Calculated properties

compound  space group  case  experiment  theory  remark  result
GaHf3C2  P63/mmc, No. 194  -  -  r²SCAN  -  volume 14.9 Å³ per atom
Ag2AlNaCl6  R3, No. 146  at 6 GPa  -  HLE17  -  mean electron effective mass 0.42 electron masses
Cr2Mo2C3  C2/m, No. 12  +0.75% uniaxial strain along [010]  -  r²SCAN  -  volume 10.6 Å³ per atom
Sn6Ni3CoY  Cm, No. 8  -2% biaxial strain in the (001) plane  -  GGA-PBEsol  -  density of states within about 0.4 eV of the Fermi level 0.564 states/eV per atom; energy relative to the unstrained cell 4.871 meV/atom; mean in-plane stress, positive in tension -2.123 GPa
Fe3Sr3Si2SbO14  P321, No. 150  spins parallel  Fe3Sr3Si2SbO14 (P321): ordered moment = 4.31 μB (for Fe, 1.8 K, neutron powder diffraction)  rMGGAC  -  largest spin moment on one atom 4.163 μB
CdCu2GeSeS3  P1, No. 1  -  -  r²SCAN+D3(BJ)  -  calculated smallest direct gap 0.614 eV
SnCu4Ag  F-43m, No. 216  -  -  GGA-PBEsol  -  formation energy 0.01 eV per atom
Nb3Si5C8  P3m1, No. 156  at 8 GPa  -  r²SCAN  -  volume 11.4 Å³ per atom
Pd8Hf  I4/mmm, No. 139  +1% uniaxial strain along [001]  -  PBEsol+DMFT  -  calculated band gap 0.00 eV
NiSi2P3  Cm  -  -  GGA-PBEsol  -  calculated band gap 0.00 eV
C4H9NS3  P212121, No. 19  -  -  rVV10  -  hole mass (harmonic mean over directions) 1.669 m_e
NiPt2Nb  I4/mmm, No. 139  -  -  DFT-LDA  -  density of states within about 0.2 eV of the Fermi level 0.481 states/eV per atom; mean Fermi velocity 4.498 10⁵ m/s
InPd2Sr  R-3m, No. 166  -  -  r²SCAN  -  density of states within about 0.2 eV of the Fermi level 0.473 states/eV per atom; energy relative to the P63/mmc structure 2.68 meV/atom
SnMg2S4  I-42m, No. 121  -  -  SG4  -  lowest optical phonon at the zone centre (negative if imaginary) 98.92 cm⁻¹; mean electronic relative permittivity 4.734; long-wavelength refractive index (mean over directions) 2.176; birefringence (extraordinary less ordinary index) 0.055
1T-silicon ditelluride  P-3m1, No. 164  -  -  DFT-LDA  -  volume 26.1 Å³ per atom
SnGe3Si10  R3m  +2% biaxial strain in the (0001) plane  -  HSE  -  calculated smallest direct gap 0.471 eV
SnRb2SeTe  P21/m, No. 11  -  -  GGA-PBEsol  -  volume 41.3 Å³ per atom
AlRh6Zr  P4/mmm, No. 123  +1% biaxial strain in the (001) plane  -  r²SCAN  -  strain normal to the (001) plane -1.151 %
MgLa2VO6  R-3  -  -  GGA-PBEsol  -  net magnetic moment 0.10 μB per atom
Mo3ZrS8  Imm2, No. 44  -2% biaxial strain in the (010) plane  -  GFN1-xTB (tight binding)  doubtful: it relaxed to a cell whose proportions differ from the given one's by over 8%  volume 18.1 Å³ per atom
SnZnTi6  P4/mmm, No. 123  +1.5% biaxial strain in the (001) plane, other dimensions held  -  r²SCAN  -  density of states within about 0.2 eV of the Fermi level 1.077 states/eV per atom; energy relative to the unstrained cell 5.204 meV/atom; mean in-plane stress, positive in tension 3.731 GPa
α-N  Pa-3  -  N2 (Pa-3): optical gap = 8.5 eV (film, 6 K, VUV absorption)  HSE06+D3  -  calculated band gap 9.57 eV
BaSeBr  Immm, No. 71  -  -  PET-MAD-S 1.6 (machine-learned potential)  -  formation energy -2.16 eV per atom
rhenium(VI) fluoride (ReF6)  P-31m, No. 162  -  -  r²SCAN  -  calculated band gap 0.00 eV
Rb2NaCoH6  P-3m1  +1.2% shear strain between [0001] and [1-100]  -  HSE06+BSE  -  median energy of the optical transitions 6.939 eV
GaAl2N3  P3m1  -  -  GGA-PBEsol  doubtful  mean electron effective mass 0.25 electron masses
YHBrI  P-3m1, No. 164  -  -  PET-MAD-S 1.6+D3(BJ) (machine-learned potential)  -  bulk modulus 29 GPa
C4H6N4O3S2  P-1, No. 2  -1% biaxial strain in the (100) plane  unstrained C4H6N4O3S2 (P-1): volume = 10.81 Å³/atom (100 K, diffraction)  r²SCAN+D3(BJ)  -  volume 10.4 Å³ per atom
Cu2CaO2  I41/amd, No. 141  -  -  rigid-ion Morse (force field)  doubtful: it relaxed to a cell whose proportions differ from the given one's by over 8%  volume 11.4 Å³ per atom
C8H26Al2N4  P-1, No. 2  -1% biaxial strain in the (001) plane  -  HSE06+D3  -  longest distance from C to its first shell of neighbours 1.102 Å
Hf6WSi  Pm-3  -  -  r²SCAN  -  formation energy 0.00 eV per atom
Mg2SnCdSe4  C2/m  -  -  GGA-PBEsol  -  volume 22.4 Å³ per atom